Computed values

MS1 run on BeSiAs2 (Amm2) finished: volume = 19.1 Å³ per atom
DFT (LDA) run on Na2Li2SrP2 (R-3m) finished: volume = 19.7 Å³ per atom
SevenNet-l3i5 (machine-learned potential) run on Mg3HgZn4S8 (P3m1) finished: volume = 22.2 Å³ per atom
DFT-r2SCAN run on Ti5TaRu6 (Cmmm) finished: volume = 14.7 Å³ per atom
MACE-MPA-0 (machine-learned potential) run on Y6ScGaN8 (P2/m), -1.5% biaxial strain in the (001) plane finished: volume = 13.5 Å³ per atom
DFT-PBEsol run on Sc3TiAl2O9 (P-3m1) finished: volume = 10.2 Å³ per atom
AM05 run on PuNi3 (Pm-3m) finished: volume = 13.4 Å³ per atom; vs measured: PuNi3 (R-3m): volume = 14.64 Å³/atom (diffraction)
DFT-HSE06 run on MgCd4Zn3Se8 (P3m1) finished: volume = 26.4 Å³ per atom
DFT-PBEsol run on Sr2Ca2SbBiO (I4mm) finished: volume = 27.5 Å³ per atom
WC run on Al2BP2As (I-4m2) finished: volume = 18.0 Å³ per atom
DFT-PBEsol run on YAlN2 (C2/m) finished: volume = 11.7 Å³ per atom
MACE-MPA-0 (machine-learned potential) run on MoWRu2Co4 (Amm2) finished: volume = 12.6 Å³ per atom
DFT-PBEsol run on Pb2ZnSn3S6 (C2/m) finished: volume = 23.3 Å³ per atom
DFT-r2SCAN run on Co2Ag2Ir3 (Cm), -1.6% biaxial strain in the (001) plane (remark: doubtful) finished: volume = 14.3 Å³ per atom
PET-MAD-S 1.6+D3(BJ) (machine-learned potential) run on Li2TeI6 (R-3) finished: volume = 34.4 Å³ per atom
r2SCAN+rVV10 run on Ge2N2O (Imm2), +2% biaxial strain in the (100) plane finished: volume = 14.1 Å³ per atom; vs measured: unstrained Ge2N2O (Cmc21): volume = 13.68 Å³/atom (diffraction)